HfTiS4 (P2/m) by PBE+D3(BJ) (remark: without LO-TO splitting) => highest phonon wavenumber at q = 0 (without LO–TO splitting) 347 cm⁻¹
rock salt strontium oxide (Fm-3m), at p = 10 GPa by DFT (r2SCAN) (remark: without LO-TO splitting) => highest phonon wavenumber at q = 0 (without LO–TO splitting) 270 cm⁻¹; vs expt.: SrO (Fm-3m) at ambient pressure: highest zone-centre phonon 224 cm⁻¹
Al7PAs6 (R3) by DFT (PBEsol) (remark: without LO-TO splitting) => highest phonon wavenumber at q = 0 (without LO–TO splitting) 407 cm⁻¹
In6NI3 (Fm-3m) by PET-MAD-S 1.6 (machine-learned potential) (remark: without LO-TO splitting) => highest phonon wavenumber at q = 0 (without LO–TO splitting) 142 cm⁻¹
RhCu3 (Cmmm), (001) in-plane biaxial strain of +0.75% by DFT (PBEsol) (remark: without LO-TO splitting) => highest phonon wavenumber at q = 0 (without LO–TO splitting) 272 cm⁻¹
AlPO4 (I-4), +2.4% uniaxial strain along [110] by AM05 (remark: without LO-TO splitting) => highest phonon wavenumber at q = 0 (without LO–TO splitting) 1060 cm⁻¹
rhombohedral molybdenum disulfide, under biaxial strain of +2.25% in the (0001) plane, other dimensions fixed by DFT-LDA (remark: without LO-TO splitting) => highest phonon wavenumber at q = 0 (without LO–TO splitting) 459 cm⁻¹; vs expt.: unstrained MoS2 (P63/mmc): highest zone-centre phonon 470 cm⁻¹ (300 K, infrared reflectivity)
2H-silicon carbide, (0001) in-plane biaxial strain of +0.75% by rSCAN (remark: without LO-TO splitting) => highest phonon wavenumber at q = 0 (without LO–TO splitting) 842 cm⁻¹; vs expt.: unstrained SiC (3-layer polytype, F-43m): highest zone-centre phonon 795 cm⁻¹ (Raman)
MgTaNbO6 (P-42_1m), [001] axis strained uniaxially by -1.6% by DFT (PBEsol) (remark: without LO-TO splitting) => highest phonon wavenumber at q = 0 (without LO–TO splitting) 869 cm⁻¹
barium zinc fluoride (Cmc2_1) by DFT (r2SCAN) (remark: without LO-TO splitting) => highest phonon wavenumber at q = 0 (without LO–TO splitting) 485 cm⁻¹
TiSi2O6 (C2), (001) in-plane biaxial strain of +1.5% by PET-MAD-S 1.6 (machine-learned potential) (remark: without LO-TO splitting) => highest phonon wavenumber at q = 0 (without LO–TO splitting) 1063 cm⁻¹
3R-MoSSe, [11-20] axis strained uniaxially by +1% by GFN1-xTB (tight binding) (remark: without LO-TO splitting) => highest phonon wavenumber at q = 0 (without LO–TO splitting) 362 cm⁻¹; vs expt.: MoSSe (P3m1): highest zone-centre phonon 442 cm⁻¹ (film, 1 layer, 10 K, Raman)
MgY2Te4 (P-6m2), (0001) in-plane biaxial strain of +1% by MACE-MPA-0 (machine-learned potential) (remark: without LO-TO splitting) => highest phonon wavenumber at q = 0 (without LO–TO splitting) 256 cm⁻¹
Ge2ZrTiO6 (Amm2) by DFT (PBE) (remark: without LO-TO splitting) => highest phonon wavenumber at q = 0 (without LO–TO splitting) 879 cm⁻¹
ScGaN2 (R-3m), lattice fixed to that of ScInN2 by DFT (PBEsol) (remark: without LO-TO splitting) => highest phonon wavenumber at q = 0 (without LO–TO splitting) 527 cm⁻¹
RbLaS2 (R-3m), (10-10) in-plane biaxial strain of +1.2% by DFT (r2SCAN) (remark: without LO-TO splitting) => highest phonon wavenumber at q = 0 (without LO–TO splitting) 240 cm⁻¹
BaSr2Ti3O9 (P-3m1) by SevenNet-0 (machine-learned potential) (remark: without LO-TO splitting) => highest phonon wavenumber at q = 0 (without LO–TO splitting) 756 cm⁻¹
galena (PbS) (Fm-3m) by DFT (r2SCAN) (remark: without LO-TO splitting) => highest phonon wavenumber at q = 0 (without LO–TO splitting) 42 cm⁻¹; vs expt.: highest zone-centre phonon 65 cm⁻¹ (at 300 K)
SrW6O18 (P6/mmm) by PET-MAD-S 1.6 (machine-learned potential) (remark: without LO-TO splitting) => highest phonon wavenumber at q = 0 (without LO–TO splitting) 928 cm⁻¹
W3Hf4MoSi8 (Pm) by MACE-MPA-0 (machine-learned potential) (remark: doubtful: it relaxed to a cell whose proportions differ from the given one's by over 8%; without LO-TO splitting) => highest phonon wavenumber at q = 0 (without LO–TO splitting) 445 cm⁻¹
Pb4CdSe5 (I4/mmm) by PET-OMat-S (machine-learned potential) (remark: without LO-TO splitting) => highest phonon wavenumber at q = 0 (without LO–TO splitting) 162 cm⁻¹
ScLuAl2O6 (P-3m1) by SevenNet-l3i5 (machine-learned potential) (remark: without LO-TO splitting) => highest phonon wavenumber at q = 0 (without LO–TO splitting) 745 cm⁻¹
tantalum disulfide, ultrathin sheet, in-plane strain: +2%, biaxial by DFT (PBEsol) (remark: without LO-TO splitting) => highest phonon wavenumber at q = 0 (without LO–TO splitting) 363 cm⁻¹
InGa5P6 (Cm) by MACE-MPA-0+D3(BJ) (machine-learned potential) (remark: without LO-TO splitting) => highest phonon wavenumber at q = 0 (without LO–TO splitting) 379 cm⁻¹
BaSrHgAs2 (P3m1) by PET-MAD-S 1.6 (machine-learned potential) (remark: without LO-TO splitting) => highest phonon wavenumber at q = 0 (without LO–TO splitting) 148 cm⁻¹
NbTa2O6 (P-3m1), +2.4% biaxial strain in the (0001) plane, other dimensions held by CHGNet 0.3.0 (machine-learned potential) (remark: without LO-TO splitting) => highest phonon wavenumber at q = 0 (without LO–TO splitting) 525 cm⁻¹
MgZnSe2 (R3m) by MACE-MPA-0 (machine-learned potential) (remark: without LO-TO splitting) => highest phonon wavenumber at q = 0 (without LO–TO splitting) 277 cm⁻¹
WSSe (P-6m2), (0001) in-plane biaxial strain of -0.8% by GFN1-xTB (tight binding) (remark: without LO-TO splitting) => highest phonon wavenumber at q = 0 (without LO–TO splitting) 449 cm⁻¹; vs expt.: WSSe (P3m1): highest zone-centre phonon 422 cm⁻¹ (film, 1 layer, 10 K, Raman)
Al3InP4 (P-43m), (001) in-plane biaxial strain of +1% by DFT-LDA (remark: without LO-TO splitting) => highest phonon wavenumber at q = 0 (without LO–TO splitting) 426 cm⁻¹
MgCuZnO3 (P3m1) by DFT (PBEsol) (remark: without LO-TO splitting) => highest phonon wavenumber at q = 0 (without LO–TO splitting) 562 cm⁻¹
Li2SrTa2Te7 (I4/mmm) by PET-MAD-S 1.6 (machine-learned potential) (remark: without LO-TO splitting) => highest phonon wavenumber at q = 0 (without LO–TO splitting) 311 cm⁻¹
SrNb3S6 (R3m) by MACE-MPA-0 (machine-learned potential) (remark: without LO-TO splitting) => highest phonon wavenumber at q = 0 (without LO–TO splitting) 357 cm⁻¹